Computed values

## NiPd2CoGe4 (space group #6), -1.5% uniaxial strain along [001]
SevenNet-0 (machine-learned potential) results
remark: doubtful: it relaxed to a cell whose proportions differ from the given one's by over 8%
strain energy: 0.614 meV/atom
uniaxial stress (+ tensile, − compressive): -0.838 GPa

## YGa5N6 (space group #156)
r2SCAN results
reciprocal of the direction-averaged inverse hole effective mass: 0.635 m₀

## Co2Ru (space group #140)
MACE-MPA-0 (machine-learned potential) results
formation energy from the elements: 0.53 eV atom⁻¹

## BiPbAg2Ca4 (space group #166)
PET-OMAD-S (machine-learned potential) results
lowest optical phonon frequency at Γ (imaginary shown as negative): 43.82 cm⁻¹

## NiPdLa4O8 (space group #12)
PBE results
remark: not the ground state
lattice parameter along the a axis: 13.44 Å
unit-cell parameter b: 3.930 Å
c-axis lattice parameter: 8.108 Å
mass per unit volume: 6.689 g/cm^3
⟨dNN⟩: 2.145 Å
angle between the a and c axes of the conventional cell: 100.1 degrees

## Sb2Ti2O7 (space group Fd-3m), on the lattice of Sb2Sn2O7
r2SCAN results
average electron effective mass: 0.73 m₀

## TaDyO4 (space group #13), -2% uniaxial strain along [010]
PBEsol results
remark: not the ground state
maximum spin magnetic moment on a single atom: 4.844 μB
strain energy: 2.639 meV/atom
uniaxial stress (+ tensile, − compressive): -3.267 GPa

## Pt (space group Fm-3m)
rSCAN results
near-Fermi-level density of states (DOS, window half-width ≈ 0.2 eV): 1.780 states/eV per atom
mean Fermi velocity ⟨vF⟩: 4.221 10⁵ m/s

## SnSSe (space group #10), +3% uniaxial strain along [001], other dimensions held
B3PW91 results
calculated band gap Eg: 1.68 eV
experiment: SnSSe (alloy, P-3m1): band gap = 1.59 eV (nanostructure, diffuse reflectance)

## CuNaH2O2 (space group #5)
PBEsol results
formation energy from the elements: -0.99 eV atom⁻¹

## In4CdMgTe8 (space group #216)
rSCAN results
calculated band gap Eg: 0.42 eV

## PbFCl (space group #194), +1% uniaxial strain along [0001], other dimensions held
PBE results
average electron effective mass: 0.60 m₀

## InSb3S6 (space group #160)
PBE+D3(BJ) results
reciprocal of the direction-averaged inverse hole effective mass: 0.719 m₀

## Sn3SSe2 (space group I4/mmm)
PBEsol results
mass per unit volume: 5.931 g/cm^3
⟨dNN⟩: 2.906 Å
lattice parameter along the a axis: 4.163 Å
c-axis lattice parameter: 17.64 Å
Sn-site bond length averaged over the 6 nearest neighbours: 2.943 Å

## anatase-type SnO2
PBEsol results
reciprocal of the direction-averaged inverse hole effective mass: 3.398 m₀

## 2H-WS2 (space group #194)
r2SCAN+rVV10 results
average electron effective mass: 0.54 m₀

## BiGaRu3Y (space group #187)
SevenNet-l3i5 (machine-learned potential) results
Voigt–Reuss–Hill shear modulus: 33.89 GPa
VRH Young's modulus: 94.00 GPa
stiffness matrix element C11: 162.4 GPa
stiffness matrix element C12: 117.9 GPa
stiffness matrix element C13: 115.4 GPa
stiffness matrix element C33: 240.2 GPa

## Ba2AlTaO6 (space group P4/mmm), +2% biaxial strain in the (001) plane
HSE06@PBE results
calculated minimum direct energy gap: 3.025 eV

## Mg2TiSiO6 (space group R3), +2.4% uniaxial strain along [11-20]
PET-OMat-S (machine-learned potential) results
volume: 9.7 Å^3/atom

## Ga3InP2Sb2 (space group #6)
MACE-MPA-0 (machine-learned potential) results
Voigt–Reuss–Hill shear modulus: 25.13 GPa
VRH Young's modulus: 65.19 GPa

## Sc2Ge2Te5 (space group #164)
HSE06 results
calculated minimum direct energy gap: 1.064 eV

## PbSb2O6 (space group R3)
r2SCAN+rVV10 results
stiffness matrix element C33: 184.5 GPa
stiffness matrix element C44: 50.37 GPa
νH: 0.230
speed of sound (longitudinal, polycrystalline): 3.976 km s⁻¹
transverse elastic wave velocity in the polycrystal: 2.356 km s⁻¹
Debye temperature from elastic wave velocities: 319.1 K

## LaKO2 (space group #166), +3.6% biaxial strain in the (10-10) plane
PBEsol+D3(BJ) results
reciprocal of the direction-averaged inverse hole effective mass: 1.641 m₀

## NiSi (space group #59), -1.2% biaxial strain in the (100) plane
SCAN results
near-Fermi-level density of states (DOS, window half-width ≈ 0.2 eV): 0.258 states/eV per atom
mean Fermi velocity ⟨vF⟩: 6.020 10⁵ m/s